| Crystal | Space group | System | Theory | Remark | Highest Γ-point phonon frequency [cm-1] | expt. |
|---|---|---|---|---|---|---|
| rock-salt titanium carbide | - | at a pressure of 9 GPa | MEAM (force field) | without LO-TO splitting | 687 | - |
| calcium chloride | Fm-3m, #225 | constrained to the SrCl2 lattice | DFT-PBE | without LO-TO splitting | 149 | - |
| cubic perovskite lithium barium fluoride | - | +1.5% shear, axes [110] and [001] | DFT-PBEsol | without LO-TO splitting | 399 | - |
| SnGe2SiO8 | Pmmm, #47 | - | MACE-MPA-0 (machine-learned potential) | without LO-TO splitting | 849 | - |
| Ba2SrSn3O9 | P-3m1 | - | rigid-ion Morse (force field) | without LO-TO splitting | 808 | - |
| Mg2PdZn | P4/mmm | - | DFT-PBEsol | without LO-TO splitting | 297 | - |
| MoTaNbC3 | I4mm, #107 | - | SevenNet-l3i5 (machine-learned potential) | without LO-TO splitting | 635 | - |
| CaPbHf2O6 | Pmm2, #25 | - | MACE-MPA-0 (machine-learned potential) | without LO-TO splitting | 755 | - |
| beta-silicon nitride | P6_3/m, #176 | at a pressure of 10 GPa | DFT-PBEsol | without LO-TO splitting | 1089 | Si3N4 (P63/m) at ambient pressure: highest zone-centre phonon 1047 cm⁻¹ (Raman) |
| wurtzite aluminum nitride | - | biaxially strained by +0.75% in the (0001) plane | DFT-PBEsol | without LO-TO splitting | 709 | AlN (F-43m): highest zone-centre phonon 646 cm⁻¹ (film, infrared spectroscopic ellipsometry) |
| gamma-titanium aluminide | - | - | DFT-PBEsol | without LO-TO splitting | 312 | - |
| Pt8GeSi7 | Pm | - | SevenNet-0 (machine-learned potential) | without LO-TO splitting | 359 | - |